formula, symmetry, system, functional, remark, result, experiment
Pt2CoAl3 intermetallic, P4/mmm, [110] axis strained uniaxially by -1.5%, DFT-r2SCAN, -, a 2.809 Å; c 10.10 Å; density 11.05 g/cm^3; average distance from each atom to its closest neighbor 2.553 Å; shortest Co–neighbor distance in the first coordination shell 2.446 Å; maximum distance from Co to its first-shell neighbors 2.469 Å, -
ZrCuGaSn intermetallic, P-1, -, DFT-PBEsol, -, a 4.005 Å; unit-cell parameter b 4.038 Å; c 4.304 Å; density 8.188 g/cm^3; average distance from each atom to its closest neighbor 2.843 Å; mean nearest-neighbour (NN) distance of copper for a coordination number of 12 2.911 Å, -
indium copper gallium oxide (In2CuGa3O6), C2/m, -3% equibiaxial strain in (001), DFT-r2SCAN, -, a 4.996 Å; unit-cell parameter b 8.628 Å; c 6.634 Å; density 7.176 g/cm^3; average distance from each atom to its closest neighbor 1.999 Å; shortest O–neighbor distance in the first coordination shell 1.925 Å, -
Zn2SiO4-III, Pnma, +1% biaxial strain in the (010) plane, DFT-r2SCAN, -, a 10.38 Å; unit-cell parameter b 6.593 Å; c 5.115 Å; density 4.227 g/cm^3; average distance from each atom to its closest neighbor 1.726 Å; shortest O–neighbor distance in the first coordination shell 1.630 Å, "Zn2SiO4 (Pnma): a = 10.29, b = 6.671, c = 5.069 Å (synchrotron powder XRD, on the paper's own axes); unstrained Zn2SiO4 (willemite, R-3): density = 4 g/cm³ (specific gravity of mineral)"
CuGaSiSe4, I-4, -, DFT-r2SCAN, -, a 5.628 Å; c 10.28 Å; density 4.866 g/cm^3; average distance from each atom to its closest neighbor 2.331 Å, CuGaSiSe4 (tetragonal): density = 4.71 g/cm³ (calculated from X-ray cell)
Tl3H2F, Immm, under 1.5 GPa, DFT-PBEsol, doubtful, a 3.518 Å; unit-cell parameter b 5.296 Å; c 11.18 Å; average distance from each atom to its closest neighbor 2.450 Å, -
silver bismuth telluride (Ag3BiTe4), C2/m, -, DFT-r2SCAN, -, a 11.79 Å; unit-cell parameter b 8.538 Å; c 4.438 Å; density 7.758 g/cm^3; average distance from each atom to its closest neighbor 2.863 Å; lattice angle β of the conventional cell 90.04 °, -
Sc4InC2S, P-6m2, -, DFT-r2SCAN, -, a 3.399 Å; c 13.63 Å; density 4.271 g/cm^3; average distance from each atom to its closest neighbor 2.469 Å, -
HfIrCoAl, F-43m, -, DFT-r2SCAN, -, a 6.189 Å; density 12.79 g/cm^3; average distance from each atom to its closest neighbor 2.680 Å, -
SnGe2C, R3m, under 4 GPa, DFT-r2SCAN, -, a 3.730 Å; c 18.53 Å; density 6.158 g/cm^3; average distance from each atom to its closest neighbor 2.141 Å; shortest Sn–neighbor distance in the first coordination shell 2.256 Å; maximum distance from Sn to its first-shell neighbors 2.256 Å, -
K2ScSbTe3S, Pm, [001] axis strained uniaxially by +2.4%, DFT-r2SCAN, -, a 7.541 Å; unit-cell parameter b 4.225 Å; c 8.524 Å; density 4.217 g/cm^3; average distance from each atom to its closest neighbor 2.966 Å; shortest Sb–neighbor distance in the first coordination shell 2.899 Å, -
lanthanum tantalum oxide (La3TaO7), C2221, -, DFT-PBEsol, -, a 7.667 Å; unit-cell parameter b 10.98 Å; c 7.779 Å; density 7.194 g/cm^3; average distance from each atom to its closest neighbor 2.151 Å, -